First-principles data

| Crystal | Space group | Case | experimental value | Theory | Result |
|---|---|---|---|---|---|
| BaMg2Si2 | I4/mmm | - | - | DFT-PBEsol | electronic DOS in a window of about ±0.4 eV centered on the Fermi energy 0.331 states/eV per atom |
| ZrW₂O₈ | Pmn2₁ | chlorine incorporated on the oxygen sublattice (site 4 of 6), on 1 of 32 sublattice sites | undoped ZrW2O8 (P213): band gap = 4.0 eV | DFT-PBEsol | calculated widest band gap in the vicinity of the Fermi level 2.974 eV; calculated ε(lowest unoccupied) − ε(highest occupied) 0.000 eV |
| CaAl2Te4 | P4/nbm | - | - | GAM | lowest optical phonon frequency at Γ (imaginary shown as negative) 32.96 cm⁻¹; ε∞ (isotropic average) 7.410; zero-frequency electronic refractive index (directional average) 2.722 |
| SrCaY₄S₈ | R3m | neutral vacant sulfur site (next to 1 Ca, 1 Sr and 2 Y), 28-atom simulation cell | - | hybrid DFT (HSE06) | calculated widest band gap in the vicinity of the Fermi level 2.441 eV; calculated ε(lowest unoccupied) − ε(highest occupied) 0.775 eV |